DFT results

Within DFT-PBEsol, SbAlPAs (P3m1) is found to have an electronic DOS in a window of about ±0.4 eV centered on the Fermi energy of 0.311 states/eV per atom.
Co3CdCs4F12 (C2) was studied in PBE+U, where its atomic volume equals 18 Å3/atom.
Within DFT-PBE, B2AsSb (R3m) is found to have an atomic volume of 16 Å3/atom.
Sn2Cu3Co3 (Pmm2) (+2.4% uniaxial strain along [100], other dimensions held) was studied in DFT-PBEsol, where its net magnetic moment μ equals 0.3 Bohr magnetons per atom.
In8CuAg3 (C222) was studied in DFT-r2SCAN, where its heat of formation equals 0.0 eV/atom.
Within DFT-PBEsol, Hf3SrBa2O9 (Cmmm) is found to have a density of 8.189 g/cm3, a mean nearest-neighbor separation of 2.230 Å, a cell length a of 5.842 Å, a b of 17.51 Å, a length of lattice vector c of 4.129 Å and a ⟨d_NN⟩ (Hf site, 6-fold coordination) of 2.065 Å.
Within DFT-r2SCAN, ordered Hf0.25Zr0.75O2 (P-4m2) (+2.4% uniaxial strain along [110], other dimensions held) is found to have a mean nearest-neighbor separation of 2.080 Å, a shortest center-to-vertex distance in the Zr coordination polyhedron of 2.083 Å and a longest Zr bond length in the first coordination shell of 2.083 Å.
ordered AlSe0.875S0.125 (P3m1) was studied in r2SCAN+D3(BJ), where its calculated lowest direct band-gap energy E_dir equals 2.716 eV.
Within DFT-HSE06, HfBi2PbO6 (R32) (at 6 GPa) is found to have a calculated lowest direct band-gap energy E_dir of 1.596 eV.
Within MACE-MPA-0 (machine-learned potential), L21 FeCo2Si is found to have a lowest zone-centre optic mode frequency (negative when imaginary) of 210.0 cm⁻¹.
SnO2 (P3221) (on the lattice of TiO2) was studied in PBE0, where its calculated band gap E_g equals 4.4 eV. As measured, SnO2 (P42/mnm) has a band gap of 3.5 eV (n-type electrode).
Sc2LaS4Br (P4/mmm) (+3% shear strain between [001] and [100]) was studied in DFT-PBEsol (remark: without LO-TO splitting), where its maximum zone-center phonon frequency (no LO-TO splitting) equals 314 cm⁻¹.
An atomically thin sheet of SnVS2Se2 was studied in DFT (LDA) (remark: doubtful), where its largest on-site spin moment equals 0.202 μB.
Within DFT-PBE, NiO (Fm-3m) (at 10 GPa) (remark: doubtful; without LO-TO splitting) is found to have a maximum zone-center phonon frequency (no LO-TO splitting) of 380 cm⁻¹. Experiment gives NiO (Fm-3m) a highest zone-centre phonon of 399 cm⁻¹ (at room temperature, by infrared reflectivity, on a single crystal).
NaCl-type rubidium hydride (-3% biaxial strain in the (001) plane) was studied in DFT-PBE, where its electron effective mass equals 0.47 mₑ.
Cs2SnGeCl6 (P4/m) was studied in PBE0@PBE, where its calculated band gap E_g equals 1.9 eV.